Simulation summary

According to r²SCAN+rVV10, NbTe3 [P21/m] has a computed energy band gap of 0.0 eV.
At the HSE06 hybrid DFT level, calcium metaborate(I) shows a computed energy band gap of 7.0 eV.
According to HSE06 hybrid DFT, NaBi3O4I2 [Amm2] has a computed energy band gap of 2.7 eV.
According to HSE06 hybrid DFT, rhombohedral PbSeO3 (lead(II) selenite) [R3m] has a computed energy band gap of 3.4 eV. In the lab, PbSeO3 (P21/m) shows a band gap of 3.17 eV.
At the HSE06 hybrid DFT level, LiBH3 [Pa-3] shows a computed energy band gap of 7.2 eV.
According to HSE06 hybrid DFT, rock-salt rubidium hydride has a computed energy band gap of 3.9 eV. Experimentally, it has a band gap of 4.91 eV (powder, optical transmission).
According to HSE06 hybrid DFT, triclinic Cl7CsSZr [P1] has a computed energy band gap of 3.9 eV.
According to r2SCAN meta-GGA, trigonal O2Sc2Se [P-3m1] has a computed energy band gap of 1.4 eV.
According to HSE06 hybrid DFT, tetragonal BaGa2Po4 [I422] has a computed energy band gap of 0.4 eV.
At the r2SCAN meta-GGA level, CuAsO3 [R3c] (no spin) shows a computed energy band gap of 0.0 eV.
According to optB86b-vdW, ScRhTe [F-43m] has a computed energy band gap of 0.5 eV.
At the r²SCAN+rVV10 level, orthorhombic Cs2O2Sn [P212121] shows a computed energy band gap of 2.3 eV.
At the HSE06 hybrid DFT level, LiSbO2 [C2/c] shows a computed energy band gap of 1.8 eV.
At the r2SCAN meta-GGA level, monoclinic Ga2N8Si5 [Pm] shows a computed energy band gap of 1.0 eV.
At the HSE06 hybrid DFT level, monoclinic BCu2F8Li [P21/c] shows a computed energy band gap of 3.6 eV.
According to r2SCAN meta-GGA, hexagonal Mo3P2SiZr3 [P-62m] has a computed energy band gap of 0.0 eV.
At the r2SCAN meta-GGA level, MgTa2C [P63/mmc] shows a computed energy band gap of 0.0 eV.
At the DD-r²SCANH with spin-orbit coupling level, Cs2PtSe2 [Immm] shows a computed energy band gap of 2.4 eV.
At the G0W0 with spin-orbit coupling level, monoclinic Sr(IO3)2 (strontium iodate) [P21] shows a computed energy band gap of 5.8 eV.
At the HSE06 hybrid DFT level, rhombohedral GaMg2NbO6 [R3] shows a computed energy band gap of 5.1 eV.
At the r2SCAN meta-GGA level, SrGa2HBr5 [P212121] shows a computed energy band gap of 4.0 eV.
According to r2SCAN meta-GGA, hexagonal AlB2Hf2 [P-6m2] has a computed energy band gap of 0.0 eV.
At the HSE06 hybrid DFT level, rhombohedral HgBr2 (mercury dibromide) [R-3m] shows a computed energy band gap of 3.2 eV. In experiments on HgBr2 (Cmc21), the band gap is 3.3 eV.
According to r²SCAN+rVV10, tetragonal CNScTa [P4/nmm] has a computed energy band gap of 0.0 eV.